Computed values

With PBE, we obtain for CoAgGe2 (Pmn21) a unit cell dimension a of 2.975 Å, a unit-cell edge length b of 6.704 Å, a length of lattice vector c of 6.734 Å, a density of 7.717 g/cc and an avg. NN distance rNN of 2.449 Å.

Calculations on MgCd2ZnS4 (No. 156) with r2SCAN yield a unit cell dimension a of 4.029 Å, a length of lattice vector c of 13.22 Å, a density of 3.957 g/cc, an avg. NN distance rNN of 2.440 Å, a minimum first-shell distance around Zn of 2.333 Å and a longest center-to-vertex distance in the Zn coordination polyhedron of 2.425 Å.

With PBE, we obtain for Mg2GeSiO6 (No. 146) (R3 configuration, 25% heteroatomic pairs) a unit cell dimension a of 4.901 Å, a length of lattice vector c of 13.77 Å, a density of 4.266 g/cc and an avg. NN distance rNN of 1.867 Å.

Calculations on Pb5Se3Te2 (No. 12) (-2.4% (0001) biaxial strain) with r2SCAN yield a unit cell dimension a of 7.559 Å, a unit-cell edge length b of 4.361 Å, a length of lattice vector c of 18.86 Å, a density of 8.238 g/cc, an avg. NN distance rNN of 3.121 Å and a minimum first-shell distance around Te of 3.217 Å.

With PBE, we obtain for Ga8As5Sb3 (No. 8) a unit cell dimension a of 13.90 Å, a unit-cell edge length b of 4.196 Å, a length of lattice vector c of 14.52 Å, a density of 5.168 g/cc, an avg. NN distance rNN of 2.524 Å and a lattice angle β of the conventional cell of 100.1 deg.

With PBEsol, we obtain for CrMnO4 (No. 65) a unit cell dimension a of 6.206 Å, a unit-cell edge length b of 6.212 Å, a length of lattice vector c of 2.852 Å, a density of 5.163 g/cc, an avg. NN distance rNN of 1.876 Å and a minimum first-shell distance around O of 1.875 Å.

Calculations on BaSrZr2O6 (No. 123) (-4.5% (001) biaxial strain) with LDA yield a unit cell dimension a of 3.927 Å, a length of lattice vector c of 8.420 Å, a density of 6.439 g/cc, an avg. NN distance rNN of 2.155 Å, a minimum first-shell distance around Zr of 1.964 Å and a longest center-to-vertex distance in the Zr coordination polyhedron of 2.137 Å.

Calculations on CuAuO2 (No. 166) (at 6 GPa) with PBE yield a unit cell dimension a of 2.987 Å, a length of lattice vector c of 18.23 Å, a density of 10.34 g/cc, an avg. NN distance rNN of 2.008 Å, a minimum first-shell distance around O of 2.007 Å and a longest center-to-vertex distance in the O coordination polyhedron of 2.011 Å.

Calculations on GeSi3O8 (Fmm2) with PBE yield a unit cell dimension a of 5.390 Å, a unit-cell edge length b of 12.91 Å, a length of lattice vector c of 13.16 Å, a density of 2.066 g/cc and an avg. NN distance rNN of 1.635 Å.

With r2SCAN, we obtain for TiWN (No. 8) (-0.75% (001) biaxial strain) a unit cell dimension a of 5.083 Å, a unit-cell edge length b of 8.821 Å, a length of lattice vector c of 4.810 Å, a density of 11.35 g/cc, an avg. NN distance rNN of 2.071 Å and a minimum first-shell distance around Ti of 2.044 Å.

Calculations on scandium chromite (ScCrO3) (No. 161) (FM state) with PBE yield a unit cell dimension a of 5.198 Å, a length of lattice vector c of 13.84 Å, a density of 4.460 g/cc and an avg. NN distance rNN of 2.007 Å.

Calculations on Ca2MnGeO5 (No. 8) with PBE+U yield a unit cell dimension a of 12.60 Å, a unit-cell edge length b of 7.182 Å, a length of lattice vector c of 9.326 Å and a lattice angle β of the conventional cell of 115.8 deg.

With r2SCAN, we obtain for WMoN2 (No. 25) a unit cell dimension a of 2.860 Å, a unit-cell edge length b of 2.872 Å, a length of lattice vector c of 4.967 Å, a density of 12.53 g/cc, an avg. NN distance rNN of 2.171 Å and a minimum first-shell distance around Mo of 2.184 Å.

With r2SCAN, we obtain for MgZn4O5 (No. 8) (+0.5% (100) biaxial strain) a unit cell dimension a of 10.69 Å, a unit-cell edge length b of 3.247 Å, a length of lattice vector c of 7.932 Å, a density of 5.104 g/cc, an avg. NN distance rNN of 1.971 Å and a minimum first-shell distance around Mg of 1.961 Å.

Calculations on Ti2CAl (No. 166) (at 2 GPa) with PBE yield a unit cell dimension a of 3.054 Å, a length of lattice vector c of 20.58 Å, a density of 4.038 g/cc, an avg. NN distance rNN of 2.299 Å and an average nearest-neighbor distance at the 12-coordinate Al site of 2.970 Å. As measured, Ti2CAl (211 MAX phase, P63/mmc) at ambient pressure has a density of 4.1 g/cm³.

With PBE, we obtain for MgDy3Ni3 (Pnma) a unit cell dimension a of 15.60 Å, a unit-cell edge length b of 4.051 Å and a length of lattice vector c of 8.878 Å.

With PBEsol, we obtain for D022 TaNi3 (at 6 GPa) a unit cell dimension a of 3.565 Å, a length of lattice vector c of 7.342 Å, a density of 12.71 g/cc, an avg. NN distance rNN of 2.521 Å and an average nearest-neighbor distance at the 12-coordinate Ta site of 2.546 Å. Experimentally, TaNi3 (D022, I4/mmm) at ambient pressure has a = 3.627, c = 7.455 Å.

With PBEsol, we obtain for tetragonal tungsten trioxide (No. 130) (ε_[110] = +3%, uniaxial) a unit cell dimension a of 5.388 Å, a length of lattice vector c of 7.772 Å, a density of 6.827 g/cc, an avg. NN distance rNN of 1.848 Å, a minimum first-shell distance around O of 1.781 Å and a longest center-to-vertex distance in the O coordination polyhedron of 1.930 Å. Experiment gives unstrained WO3 (P21/c) a density of 7.16 g/cm³ (specific gravity). Experiment gives unstrained WO3 (P4/ncc) a = 5.288, c = 7.863 Å (diffraction).

Calculations on Mn2Fe3Ni7 (No. 69) (-0.5% (001) biaxial strain) with PBEsol yield a unit cell dimension a of 4.939 Å, a unit-cell edge length b of 6.964 Å, a length of lattice vector c of 15.05 Å, a density of 8.831 g/cc, an avg. NN distance rNN of 2.460 Å and a minimum first-shell distance around Mn of 2.470 Å.

Calculations on YScAlN3 (Imm2) (-3% biaxial strain in the (010) plane) with PBEsol yield a unit cell dimension a of 3.048 Å, a unit-cell edge length b of 4.733 Å, a length of lattice vector c of 9.158 Å, a density of 5.099 g/cc, an avg. NN distance rNN of 2.092 Å and a minimum first-shell distance around Sc of 2.095 Å.

With PBE+D3(BJ), we obtain for NbSn3Se8 (P-6m2) a unit cell dimension a of 3.713 Å, a length of lattice vector c of 23.49 Å, a density of 6.399 g/cc and an avg. NN distance rNN of 2.737 Å.

With PBE+D3(BJ), we obtain for ZrSnS4 (P2/m) a unit cell dimension a of 5.723 Å, a unit-cell edge length b of 3.642 Å, a length of lattice vector c of 6.410 Å, a density of 4.205 g/cc, an avg. NN distance rNN of 2.557 Å and a lattice angle β of the conventional cell of 91.97 deg.

With PBEsol, we obtain for wurtzite SiGe (ε_[11-20] = +2.4%, uniaxial) a unit cell dimension a of 3.905 Å, a length of lattice vector c of 6.425 Å, a density of 3.885 g/cc, an avg. NN distance rNN of 2.395 Å, a minimum first-shell distance around Si of 2.395 Å and a longest center-to-vertex distance in the Si coordination polyhedron of 2.415 Å.

Calculations on nickel monosilicide (NiSi) (No. 59) (ε_[010] = +2.4%, uniaxial) with PBEsol yield a unit cell dimension a of 2.889 Å, a unit-cell edge length b of 3.350 Å, a length of lattice vector c of 4.678 Å, a density of 6.366 g/cc, an avg. NN distance rNN of 2.333 Å and a minimum first-shell distance around Si of 2.333 Å. Experiment gives NiSi (Pmmn) a = 3.021 Å (synchrotron powder XRD, on the paper's own axes). Experiment gives unstrained NiSi (B31 (MnP type), Pnma) a density of 5.86 g/cm³.